Calculated properties

r²SCAN predicts that Bi2Si2O7 [C2/m] has a formation energy per atom of -2.24 eV per atom.
r²SCAN predicts that La1 N2 W1(112) surface [Pnma] (remark: on (112), next to La and W) has a DFT-r2SCAN energy of side-by-side CH4 dissociation products of -1.22 eV.
G₀W₀@r²SCAN (with r²SCAN's spin-orbit coupling added) gives As1 In1 Te2 Zn2 [P3m1] a calculated min. direct gap (G0W0, incl. SOC) of 1.19 eV and a calculated energy of the minimum direct gap above E_g in G₀W₀ with SO coupling of 0.00 eV.
r²SCAN predicts that Gd1 O24 Sc15 [C2] has a formation energy per atom of -3.84 eV per atom.
r²SCAN predicts that Cs1 Gd2 O4 Rb1 [P-6m2] has a rigidity modulus of 43 GPa and a Young's modulus E of 109 GPa.
r²SCAN predicts that Ir2 O6 Pd1 [P42/mnm] has a mass density of 10.09 g/cc, a ΔE vs. competing phases of 9 meV atom⁻¹, an atomisation energy per atom of 4.72 eV per atom and a N(E_F) of 0.38 per eV per atom.
HSE predicts that lanthanum hafnium oxide pyrochlore has a calculated E_gap of 5.95 eV. Measurements on La2Hf2O7 (pyrochlore, Fd-3m) find an optical gap of 5.55 eV (film, indirect, annealed at 950 C, transmittance Tauc plot).
r²SCAN predicts that B1 La1 Ni4(11-22) surface [P6/mmm] (spin-paired calculation) has an electron work function of 3.50 eV.
r²SCAN gives Ba2 Ge3 Ru1 [P-62m] an atomic volume of 25.9 Å³/atom.
r²SCAN predicts that Ca1 Hf3 N4 [R-3m] has a surface energy γ of the lowest-energy face in its most stable termination of 1.42 J/m^2 and a work function of the most stable termination of the lowest-energy surface of 1.78 eV.
HSE gives Ga1 Mn1 O3 [P-1] a calculated E_gap of 3.23 eV.
HSE predicts that O8 Sr3 Ta2 [C2/c] has a calculated smallest valence-to-conduction band separation at the same k-point of 5.67 eV, a calculated SOC-corrected band gap of 5.66 eV, a mass density of 6.28 g/cc and a ΔE vs. competing phases of 48 meV atom⁻¹.
r²SCAN+U predicts that Fe1 Mg4 O5 [I4/m] has a net magnetic moment μ of 0.00 μ_B/atom.
r²SCAN gives F1 La4 N3 [R-3m] a mass density of 6.95 g/cc, a ΔE vs. competing phases of 32 meV atom⁻¹, an atomisation energy per atom of 5.80 eV per atom and a N(E_F) of 0.32 per eV per atom.
r²SCAN gives LiSrOF [Pnma] a rigidity modulus of 46 GPa and a Young's modulus E of 115 GPa.
r²SCAN predicts that Ni1 Te14 Zr7 [P3] has a calculated E_gap of 0.00 eV.
an optimally tuned hybrid (PBE-based) gives Ca1 F6 Ge1 [R-3] a tuned fraction of short-range exact exchange of 44.1 % and a quadratic spread of the Wannier function used to tune the functional of 0.86 Å².
r²SCAN gives Eu4ZrN4 [C2/m] a formation energy per atom of -1.32 eV per atom.
HSE gives Al1 Ca1 Nd1 O4 [P4/nmm] an atomic volume of 11.8 Å³/atom.
r²SCAN predicts that Co1 Mg1 Ta1 Zn1 [F-43m] has a bulk modulus B of 150 GPa.
r²SCAN+rVV10 predicts that As2 I9 Sb1 [P1] has a rigidity modulus of 9 GPa and a Young's modulus E of 21 GPa.
PBEsol against the same structure relaxed again gives monoclinic nickel diphosphide [C2/c] (compare: structure) a PBEsol energy relative to the lower-energy structure in its trial report of 56 meV atom⁻¹.
r²SCAN gives a neutral Zn vacancy in As2 Mg6 Te14 Zn11 [Fmm2] a change in total supercell magnetisation on introducing a vacancy of 0.00 μB.
r²SCAN+rVV10 gives the (100) surface of TlAgZnSiS4 [I-4] a valence band maximum below the vacuum level of 6.05 eV.
r²SCAN+U+rVV10 gives (H3O)PbFe5(HSO4)6(SO4)6 [P1] a formation energy per atom of -1.45 eV per atom.
HSE06 (on a learned potential's structures, which DFT didn't relax again where its forces were small, with any size correction from that potential's own relaxations, and in HSE06's lattice) predicts that Ni9 O10 Zn1 [P-1] (remark: here with no correction for the supercell's size) has a HSE06 migration barrier of interstitial Cu along the lowest-energy path of 0.57 eV.
r²SCAN predicts that Mg3WO6 [Ia-3] has a formation energy per atom of -2.76 eV per atom.
HSE06, as a correction to r²SCAN+rVV10 predicts that Li2Mg(CO3)2·2H2O(100) surface [P21/c] has an IP (HSE06) of 6.94 eV and an E_vac − E_C (HSE06) of 0.11 eV.
r²SCAN predicts that Cr22 K1 S36 [P-1] has a formation energy per atom of -0.98 eV per atom.
r²SCAN+rVV10 gives Ge1 Mn1 Sr1 [P4/nmm] an atomic volume of 26.8 Å³/atom. Measurements on it find a volume of 24.26 Å³/atom (diffraction).
r²SCAN gives Mo1 Ta1 Ti1 [Cm] a formation energy per atom of -0.07 eV per atom.
r²SCAN+U gives the (10-14) surface of ilmenite NiTiO3 [R-3] (on: cation) (remark: with the H2O split) an adsorption energy of H2O at a cation site of -1.32 eV and a H2O adsorption energy minus NH3 adsorption energy on a metal/metalloid cation of -0.12 eV.